Zn$_2$Cd$_3$Sn$_3$O$_8$ (No. 99), at 1 GPa by vdW-DF-cx → atomic volume 14.7 Å^3/atom
cubic cadmium selenide (No. 216) by DFT-LDA → atomic volume 26.9 Å^3/atom [experiment: CdSe (P63mc): volume 28.05 Å³/atom (diffraction)]
cubic zirconium carbide by DFT (PBE) → atomic volume 13.1 Å^3/atom [experiment: volume 12.98 Å³/atom (298 K, diffraction)]
BaAg$_2$SnS$_4$ (No. 23), -0.5% biaxial strain in the (001) plane by r2SCAN meta-GGA → atomic volume 25.2 Å^3/atom [experiment: unstrained BaAg2SnS4 (I222): volume 24.78 Å³/atom (diffraction)]
niobium nitride (NbN) (No. 225), at 4 GPa by PET-OMAD-S (machine-learned potential) → atomic volume 10.4 Å^3/atom [experiment: NbN (Fm-3m) at ambient pressure: volume 10.52 Å³/atom (diffraction)]
Mn2Fe5CoB4 (Pm) by PET-OMat-S (machine-learned potential) → atomic volume 9.0 Å^3/atom
MnP-type platinum silicide, -2.25% biaxial strain in the (010) plane by DFT (PBEsol) → atomic volume 14.6 Å^3/atom [experiment: unstrained PtSi (Pnma): volume 14.79 Å³/atom (diffraction)]
Sc$_3$Ni$_{13}$B$_2$ (No. 191) by DFT (PBE) → atomic volume 12.1 Å^3/atom
ordered Ti$_{0.5}$Hf$_{0.5}$O$_2$ (No. 65) by PET-OMat-S (machine-learned potential) → atomic volume 11.7 Å^3/atom
Ti$_2$Co$_3$Al$_3$ (No. 115), -1.5% biaxial strain in the (001) plane by PET-OMat-S (machine-learned potential) → atomic volume 13.2 Å^3/atom
ScSb$_3$Se$_2$Te$_4$ (No. 160) by MACE-MPA-0+D3(BJ) (machine-learned potential) → atomic volume 29.0 Å^3/atom
bismuth telluride (Bi$_2$Te$_3$) (No. 166) by PBE+D3(BJ) → atomic volume 33.6 Å^3/atom [experiment: volume 33.95 Å³/atom (diffraction)]
CuAlCl$_2$Br$_2$ (No. 8), -2% uniaxial strain along [010] by PET-OMat-S+D3(BJ) (machine-learned potential) → atomic volume 22.8 Å^3/atom
WHf$_2$SnS$_8$ (No. 12) by DFT (PBEsol) → atomic volume 22.0 Å^3/atom
PtCu (No. 12), R-3m order by DFT (PBEsol) → atomic volume 13.4 Å^3/atom
W$_2$MoCo (No. 225), -0.8% uniaxial strain along [111] by DFT (PBEsol) → atomic volume 14.3 Å^3/atom
ordered Cd$_{0.5}$Mg$_{0.25}$Zn$_{0.25}$S (No. 17) by MACE-MPA-0 (machine-learned potential) → atomic volume 23.8 Å^3/atom
K$_3$Sb$_2$Cl$_9$ (No. 150) by DFT (PBEsol) → atomic volume 32.0 Å^3/atom
WTiO$_4$ (No. 65), +1% biaxial strain in the (010) plane by r2SCAN meta-GGA → atomic volume 11.0 Å^3/atom
Si$_2$CGe (No. 115), -1% uniaxial strain along [110] by DFT (PBE) → atomic volume 15.4 Å^3/atom
Pd$_2$HgAg (No. 12), -2% biaxial strain in the (010) plane by DFT (PBE) → atomic volume 17.1 Å^3/atom
WO3 (Cmcm) by DFT (PBE) → atomic volume 14.4 Å^3/atom [experiment: WO3 (P21/c): volume 13.24 Å³/atom (diffraction)]
VTaC2 (I41/amd), -1% uniaxial strain along [100] by PET-OMat-S (machine-learned potential) → atomic volume 10.2 Å^3/atom
Ti$_5$C$_2$N$_3$ (No. 139), -3% uniaxial strain along [001] by PET-OMat-S (machine-learned potential) → atomic volume 9.7 Å^3/atom
ordered Ca$_{0.5}$Sr$_{0.5}$TiO$_3$ (No. 123), at 1.5 GPa by SevenNet-0 (machine-learned potential) → atomic volume 11.9 Å^3/atom
NbW$_2$Mo$_3$S$_6$Se$_6$ (No. 189), +3% uniaxial strain along [0001] by rev-vdW-DF2 → atomic volume 19.8 Å^3/atom
Pt2AlO4 (Fd-3m) by r2SCAN meta-GGA → atomic volume 11.5 Å^3/atom
Ti$_2$Nb$_3$N$_5$ (No. 187) by MACE-MPA-0 (machine-learned potential) → atomic volume 10.5 Å^3/atom
SnGe$_6$Pb (No. 6) by MACE-MPA-0 (machine-learned potential) → atomic volume 26.9 Å^3/atom
KScBr$_4$ (No. 65) by DFT (PBE) → atomic volume 36.9 Å^3/atom
alpha-germanium monosulfide, +1% uniaxial strain along [001] by rev-vdW-DF2 → atomic volume 20.9 Å^3/atom [experiment: unstrained GeS (Pnma): volume 20.48 Å³/atom (diffraction)]
silica (SiO$_2$) (No. 139) by DFT (PBEsol) → atomic volume 17.9 Å^3/atom [experiment: SiO2 (P3221): volume 12.58 Å³/atom (298 K, diffraction)]